Comparing methods with experiment: highest zone-center phonon (calculated without LO-TO splitting)

### Ca4(CN2)N2 (Pnma)
| source | value | notes |
|---|---|---|
| expt. | 1986 cm⁻¹ | powder, IR absorption |
| r2SCAN | 2050 cm⁻¹ | calculated |

### tetragonal SmVO4 (I41/amd)
| source | value | notes |
|---|---|---|
| expt. | 877 cm⁻¹ | Raman |
| expt. | 873 cm⁻¹ | powder, Raman scattering |
| r2SCAN | 906 cm⁻¹ | calculated |

### Ca2CoTeO6 (P21/c)
| source | value | notes |
|---|---|---|
| expt. | 725 cm⁻¹ | powder, 295 K, unpolarised Raman scattering |
| SevenNet-0 (machine-learned potential) | 649.3 cm⁻¹ | calculated |
| r2SCAN+U | 707 cm⁻¹ | calculated |
| PBEsol | 614.2 cm⁻¹ | calculated |

### CoPdO2 delafossite
| source | value | notes |
|---|---|---|
| expt. | 730 cm⁻¹ | delafossite, single crystal |
| CHGNet 0.3.0 (machine-learned potential) | 469.7 cm⁻¹ | calculated |
| PBEsol | 687.2 cm⁻¹ | calculated |
| r2SCAN | 714 cm⁻¹ | calculated |
| LDA | 708.2 cm⁻¹ | calculated |
| PET-OMat-S (machine-learned potential) | 681 cm⁻¹ | calculated |
| HSE06 | 753.6 cm⁻¹ | calculated |
| vdW-DF2 | 626.6 cm⁻¹ | calculated |
| HISS | 791.1 cm⁻¹ | calculated |